{"compound": "HgCuAs", "space_group": "P4/nmm", "system": "at 1.5 gigapascals", "method": "PBE+SOC", "volume [Å³ per atom]": 18.5}
{"compound": "ScGaO3", "space_group": "R3c", "system": "-3% strain applied along the [0001] axis", "method": "HSE06 hybrid DFT", "calculated band gap [eV]": 5.73}
{"compound": "BiSb3S6", "system": "sheet, biaxially strained in plane by -0.8%", "method": "DFT-LDA", "mean distance to the nearest neighbour [Å]": 2.641, "height between the outermost atoms [Å]": 6.538, "shortest distance from S to its first shell of neighbours [Å]": 2.540, "longest distance from S to its first shell of neighbours [Å]": 2.951}
{"compound": "InGaPSb", "space_group": "P3m1", "method": "PW91", "remark": "doubtful", "mean Fermi velocity [10⁵ m/s]": 3.536}
{"compound": "β-HfNBr", "space_group": "R-3m", "method": "PBE+D3(BJ)", "electron effective mass [electron masses]": 0.96}
{"compound": "Cr2IBr5", "system": "sheet", "method": "HSEsol", "remark": "doubtful", "electron affinity [eV]": 4.50}
{"compound": "MgPbSe2", "space_group": "R3m", "method": "DFT (PBEsol)", "volume [Å³ per atom]": 31.6}
{"compound": "Sn3C5", "space_group": "P-43m", "method": "r2SCAN meta-GGA", "density [g/cm³]": 6.655, "mean distance to the nearest neighbour [Å]": 1.862, "lattice constant a [Å]": 4.700, "mean distance from the C site to its 4 nearest neighbours [Å]": 1.978}
{"compound": "GeSi3", "space_group": "P3m1", "system": "-1% equibiaxial strain in (10-10)", "experiment": "Si0.75Ge0.25 (diamond-type random alloy, Fd-3m): highest zone-centre phonon 502 cm⁻¹ (film, 300 K, Raman scattering)", "method": "GFN1-xTB (tight binding)", "remark": "without LO-TO splitting", "highest zone-center phonon [cm⁻¹]": 455}
{"compound": "Ba4PbZr5O15", "space_group": "Cmmm", "method": "DFT (PBE)", "lowest optical phonon at the zone centre (negative if imaginary) [cm⁻¹]": -91.87}
{"compound": "NaTl", "space_group": "I41/amd", "method": "PBE+D3", "density of states within about 0.4 eV of the Fermi level [states/eV per atom]": 0.396}
{"compound": "LiMnPO4", "space_group": "Pnma", "experiment": "ordered moment 5.2 μB (olivine, for Mn, neutron diffraction)", "method": "DFT (PBEsol)", "remark": "not the ground state", "hole mass (harmonic mean over directions) [m_e]": 3.074, "largest spin moment on one atom [μB]": 4.502}
{"compound": "4H-Ge", "system": "at 6 gigapascals", "method": "PBE0", "calculated band gap [eV]": 1.45}
{"compound": "MnPd2Sb", "space_group": "P4/mmm", "system": "alternating spin-up and spin-down (110) planes", "method": "AM05", "remark": "doubtful: it includes the strain energy of another functional's geometry", "energy relative to the ferromagnetic start [meV per Mn atom]": -119.8}
{"compound": "Ni4GeSi", "space_group": "P-6m2", "method": "BLYP", "density of states within about 0.2 eV of the Fermi level [states/eV per atom]": 0.578}
{"compound": "BAlAsSb", "space_group": "Pmm2", "method": "PET-OMat-S (machine-learned potential)", "formation energy [eV per atom]": 0.16}
{"compound": "InGaS3", "space_group": "C2/m", "method": "DFT (PBEsol)", "electron effective mass [electron masses]": 0.12}
{"compound": "In3Ga2AlP6", "space_group": "Cm", "system": "-1% strain applied along the [100] axis", "method": "r2SCAN meta-GGA", "electron effective mass [electron masses]": 0.15}
{"compound": "GaB3N2P2", "space_group": "P3m1", "method": "PET-OMat-S (machine-learned potential)", "formation energy [eV per atom]": -0.29}
{"compound": "Cu2FeTiSe4", "space_group": "I-42m", "method": "HSE06 hybrid DFT", "magnetic moment [μB per atom]": 0.00}
{"compound": "KAlTi2O6", "space_group": "Pmm2", "method": "DFT (PBEsol)", "volume [Å³ per atom]": 13.3}
{"compound": "YTaO4", "space_group": "Pmma", "experiment": "YTaO4 (phase not stated): density 7.5 g/cm³ (Nb-activated phosphor)", "method": "DFT (PBEsol)", "density [g/cm³]": 4.220, "mean distance to the nearest neighbour [Å]": 1.941}
{"compound": "AgNO2", "space_group": "Imm2", "system": "+2.4% strain along the [100] axis, no transverse cell relaxation", "method": "r2SCAN+D3(BJ)", "hole mass (harmonic mean over directions) [m_e]": 1.676, "energy relative to the unstrained cell [meV/atom]": 0.700, "uniaxial stress, positive in tension [GPa]": 0.682}
{"compound": "fluorite CdF2", "space_group": "Fm-3m", "system": "at 8 GPa", "method": "rSCAN", "hole mass (harmonic mean over directions) [m_e]": 2.749}
{"compound": "Cu6RuPdN2", "space_group": "P4/mmm", "method": "DFT (PBEsol)", "remark": "doubtful: it includes the strain energy of another functional's geometry", "formation energy [eV per atom]": 0.33}
{"compound": "CuAu-ordered InGaP2", "system": "+3% equibiaxial strain in (001)", "method": "GFN1-xTB (tight binding)", "volume [Å³ per atom]": 24.7}
{"compound": "InGaAl3N5", "space_group": "R3m", "system": "+2% equibiaxial strain in (0001)", "method": "DFT (PBE)", "volume [Å³ per atom]": 12.3}
{"compound": "CoZr3Ni2Si3", "space_group": "P3m1", "system": "-1% equibiaxial strain in (0001)", "method": "DFT (PBE)", "volume [Å³ per atom]": 16.6}
{"compound": "AsTe", "space_group": "Fm-3m", "system": "+2.4% strain applied along the [111] axis", "method": "DFT (PBEsol)", "remark": "doubtful", "density of states within about 0.2 eV of the Fermi level [states/eV per atom]": 0.542, "mean Fermi velocity [10⁵ m/s]": 14.66, "energy relative to the unstrained cell [meV/atom]": 1.282}
{"compound": "ZrTiSe4", "space_group": "P-4m2", "system": "at 1.5 gigapascals", "method": "DFT (PBEsol)", "lattice constant a [Å]": 4.475, "lattice constant c [Å]": 6.463, "density [g/cm³]": 5.838, "mean distance to the nearest neighbour [Å]": 2.603, "shortest distance from Se to its first shell of neighbours [Å]": 2.571, "longest distance from Se to its first shell of neighbours [Å]": 3.357}
{"compound": "NaScSe2O6", "space_group": "Pnma", "system": "+6.75% shear, axes [010] and [100]", "experiment": "unstrained NaScSe2O6 (Pnma): optical gap 5.5 eV (298 K, UV-vis diffuse reflectance)", "method": "r2SCAN meta-GGA", "remark": "doubtful: the cells may differ in a second way, such as a distortion that only some of them made, so their differences needn't come from the stated change", "calculated smallest direct gap [eV]": 4.197}
{"compound": "Sb2O5", "space_group": "P2_1/c", "system": "-0.8% equibiaxial strain in (100)", "method": "r2SCAN meta-GGA", "longest distance from O to its first shell of neighbours [Å]": 2.149, "strain normal to the (100) plane [%]": 0.674}